First-principles data

NbTa2TiN4 in P2/m, #10, fixed ZrTa2NbN4 cell by r²SCAN+rVV10 => DOS within ~0.2 eV of EF 0.457 states/eV per atom
Al2Ga3InSb6 in Cm, #8 by PET-MAD-S 1.6 (machine-learned potential) => bulk modulus B0 48 GPa
SnGeSi2O8 in Imm2, #44 by SevenNet-0 (machine-learned potential) => mean atomic volume 9.6 Å^3/atom
In3Sb in Pm-3m, #221 by DFT (LDA) (remark: doubtful) => DOS within ~0.2 eV of EF 0.534 states/eV per atom, average Fermi velocity 8.039 10⁵ m/s
ZrSiC2 in P63mc, -3% biaxial strain in the (10-10) plane, other dimensions held by DFT (PBEsol) (remark: doubtful: the k-points may have missed a band edge, or a crossing of bands) => calculated minimum direct band gap 0.662 eV
B1 LiCl, under biaxial strain of +2% in the (001) plane, other dimensions fixed by DFT (PBEsol) => calculated VBM–CBM gap 6.10 eV; vs experiment: unstrained LiCl (rock salt, Fm-3m): band gap 9.4 eV (mostly low-temperature values)
Al2PAs in P3m1, #156 by DFT (PBE) => direction-averaged hole mass mh (harmonic mean) 0.321 mₑ
GaAlInYO6 in R3, #146, under biaxial strain of +1% in the (0001) plane, other dimensions fixed by DFT (r2SCAN) (remark: doubtful) => direction-averaged hole mass mh (harmonic mean) 2.112 mₑ
ZnSiO3 in R32, #155, uniaxial [0001] strain of +2.4% by DFT (PBE) => CBM effective mass 0.30 mₑ
cubic perovskite NaSbO3 by DFT (r2SCAN) => ΔHf -1.66 eV atom⁻¹
Zn3Sb2O8 in C2/c, #15 by vdW-DF2 (remark: doubtful) => direction-averaged hole mass mh (harmonic mean) 2.969 mₑ
BeCdSi2P4 in I-4 by PET-OMat-S (machine-learned potential) => G_VRH 50.09 GPa, E_VRH 124.9 GPa, second-order elastic constant C11 130.7 GPa, second-order elastic constant C12 57.11 GPa, second-order elastic constant C13 59.88 GPa, second-order elastic constant C33 126.0 GPa
Pd3Nb2S8 in Pbam by DFT (PBE) => lattice parameter a 10.79 angstrom, b lattice parameter 14.91 angstrom, cell length c 3.482 angstrom, mass per unit volume 4.515 g/cm³, mean distance to the closest neighbouring atom 2.372 angstrom, minimum first-shell distance around Pd 2.345 angstrom
GaMo2C MAX phase, (0001) biaxial strain, ε = +1.2% by DFT (PBEsol) (remark: doubtful) => total energy per atom referenced to zero strain 1.936 meV/atom
CuPt-ordered InGaAs2 in R3m by DFT (PBE) => mean atomic volume 27.2 Å^3/atom
AlN in P-6m2 by r²SCAN+rVV10 => lowest zone-centre optic mode frequency (negative when imaginary) -249.5 cm⁻¹
Si2COS in Cc, -2.4% uniaxial strain along [010] by WC (remark: doubtful) => CBM effective mass 0.62 mₑ
Ta2HfC3 in Immm, #71, (001) biaxial strain, ε = -1.5% by PET-OMAD-S (machine-learned potential) => mean atomic volume 11.1 Å^3/atom
NiPtFeCr in P4mm, #99 by DFT (PBEsol) => magnetic moment 0.87 μ_B/atom
NiZrGeSi in Pm, #6 by DFT (PBEsol) => mean atomic volume 15.4 Å^3/atom
WMnSi2 in Amm2, #38 by DFT (PBEsol) => mass per unit volume 9.455 g/cm³, mean distance to the closest neighbouring atom 2.392 angstrom, lattice parameter a 3.973 angstrom, b lattice parameter 3.010 angstrom, cell length c 8.664 angstrom, mean distance between the silicon site and the 2 closest atoms 2.424 angstrom
GaInNa2 in F-43m, #216 by SevenNet-l3i5 (machine-learned potential) => bulk modulus B0 21 GPa
Ga4Se3S in P3m1, #156 by PBE+D3(BJ) (remark: doubtful) => mass per unit volume 4.806 g/cm³, cell length c 15.73 angstrom
TiSrN2 in P4/nmm, #129, at 5 gigapascals by DFT (r2SCAN) => calculated VBM–CBM gap 1.12 eV; vs experiment: TiSrN2 (P4/nmm) at ambient pressure: band gap 1.63 eV (polycrystal, optical absorption edge)